With DFT (PBEsol), we obtain for orthorhombic ordered Sn0.5Si0.25Ge0.25Se2 (space group Pmmm, No. 47) a density of states within about 0.4 eV of the Fermi level of 0.422 states/eV per atom. Calculations on monoclinic PdPTe (space group Cm, No. 8) (uniaxially strained by +2% along [100]) with DFT-LDA yield a longest distance from Te to its first shell of neighbours of 2.765 Å and a mean transverse strain of -0.738 %. With PBE+U, we obtain for monoclinic Ba3FeNb2O9 (space group C2/m, No. 12) a net magnetic moment of 0.27 μB per atom. With rev-vdW-DF2, we obtain for tetragonal ordered Mg0.5Cd0.5O (space group P4/nmm, No. 129) a volume of 11.6 Å³ per atom. With revPBE, we obtain for cubic perovskite lead titanate (remark: doubtful) a mean electron effective mass of 0.72 electron masses. Calculations on cubic lithium chloride (space group Pm-3m, No. 221) with PET-OMAD-S+D3(BJ) (machine-learned potential) yield a volume of 16.0 Å³ per atom. Experiment gives LiCl (Fm-3m) a volume of 17.00 Å³/atom (diffraction). Calculations on hexagonal NaSnP (space group P63mc, No. 186) with DFT (r2SCAN) yield a calculated smallest direct gap of 1.556 eV. With HSE06@PBE, we obtain for Li2TaNbO6 (space group R3) a calculated band gap of 6.06 eV. With DFT (r2SCAN), we obtain for rock-salt ZrN (space group Fm-3m) a volume of 12.1 Å³ per atom. As measured, it has a volume of 11.99 Å³/atom (diffraction). With WC, we obtain for Al2Pt (space group P4/mmm) a density of states within about 0.2 eV of the Fermi level of 0.416 states/eV per atom and a mean Fermi velocity of 8.070 10⁵ m/s. With DFT (PBE), we obtain for tetragonal Cu2SiO4 (space group I41/amd, No. 141) (+2.4% (001) biaxial strain) a density of states within about 0.4 eV of the Fermi level of 0.203 states/eV per atom, a spin polarisation near the Fermi level of -8.38 %, a largest spin moment on one atom of 0.590 μB and a mean in-plane stress, positive in tension of 5.691 GPa. With GFN1-xTB (tight binding), we obtain for PbGe9 (space group Imm2) a density of states within about 0.2 eV of the Fermi level of 0.046 states/eV per atom, a shear modulus (Hill average) of 28.21 GPa and a Young's modulus (Hill average) of 73.88 GPa. Calculations on tetragonal Ti3VO8 (space group P-4m2, No. 115) (under uniaxial strain of +3% in the [001] direction, other dimensions fixed) with DFT (PBE) (remark: doubtful: the average over energy may be far from the value at the Fermi level itself, and can even change the other way) yield a density of states within about 0.4 eV of the Fermi level of 0.242 states/eV per atom and a spin polarisation near the Fermi level of 91.43 %. Calculations on CaZn2P2 (space group P-3m1) (+1% biaxial strain in the (0001) plane) with PBEsol0 yield a calculated band gap of 2.03 eV. Calculations on tetragonal Mn6InSnC2 (space group P4/mmm, No. 123) with DFT-LDA yield a volume of 11.2 Å³ per atom. Calculations on orthorhombic GaAl2N3 (space group Immm, No. 71) with DFT (PBE) yield a calculated smallest direct gap of 2.651 eV. In the lab, GaAl2N3 (alloy, P63mc) shows a band gap of 4.87 eV (film, optical transmittance and reflectance). Calculations on trigonal ordered Cd0.5Zn0.5S0.75Se0.25 (space group P3m1, No. 156) (+0.5% (0001) biaxial strain) with Stillinger-Weber (force field) (remark: without LO-TO splitting) yield a highest zone-center phonon frequency of 443 cm⁻¹. Calculations on hexagonal ordered Cd0.5Zn0.5Se (space group P63mc, No. 186) with Stillinger-Weber (force field) yield a lowest optical phonon at the zone centre (negative if imaginary) of 43.86 cm⁻¹. Calculations on tetragonal Sr2NbTiO6 (space group P4/mmm, No. 123) with DFT (PBEsol) yield a density of states within about 0.2 eV of the Fermi level of 0.189 states/eV per atom. With DFT (PBEsol), we obtain for BaMgAgN (space group F-43m) a calculated band gap of 0.00 eV. With PBE+D3(BJ), we obtain for monoclinic MoReS2Se2 (space group Cm, No. 8) a density of states within about 0.2 eV of the Fermi level of 0.411 states/eV per atom. With DFT-LDA, we obtain for tetragonal ordered CsSnCl1.5Br1.5 (space group P4mm, No. 99) (-0.8% (110) biaxial strain) a mean electron effective mass of 0.30 electron masses. Calculations on tetragonal SrSnTi2O6 (space group P4mm, No. 99) with DFT (r2SCAN) yield a lowest optical phonon at the zone centre (negative if imaginary) of -113.5 cm⁻¹. Calculations on monoclinic Ni3CdGe4O8 (space group Pm, No. 6) with hybrid DFT (HSE06) (remark: not the ground state) yield a largest spin moment on one atom of 1.691 μB. Calculations on an isolated sheet of ordered AlTe0.25Se0.5S0.25 (+4% in-plane uniaxial strain perpendicular to the shortest lattice vector) with PET-OMAD-S+D3(BJ) (machine-learned potential) yield a lowest optical phonon at the zone centre (negative if imaginary) of 52.11 cm⁻¹. With PBE+D3(BJ), we obtain for trigonal ZrSeS (space group P3m1, No. 156) a calculated smallest direct gap of 1.159 eV. With PBE+U, we obtain for alpha-HMnO2 (initial structure: Pnma) (remark: not the ground state) a largest spin moment on one atom of 3.845 μB. With DFT (PBE), we obtain for wolframite-type scandium tantalate (space group P2/c, No. 13) a calculated smallest direct gap of 4.177 eV. With DFT (PBEsol), we obtain for cubic NiLiF3 (space group Pm-3m, No. 221) (remark: doubtful) a bulk modulus of 98 GPa. With MACE-MPA-0 (machine-learned potential), we obtain for orthorhombic GaAlBP3 (space group C2221, No. 20) (remark: without LO-TO splitting) a highest zone-center phonon frequency of 481 cm⁻¹. With hybrid DFT (HSE06), we obtain for Ga2InB3As6 (space group R3) (at 3 GPa) a calculated band gap of 0.00 eV. With PET-OMat-S (machine-learned potential), we obtain for monoclinic TaNbO5 (space group P2/m, No. 10) (under +2.25% shear between [001] and [010]) an energy relative to the unstrained cell of 0.409 meV/atom and a shear stress of 0.932 GPa.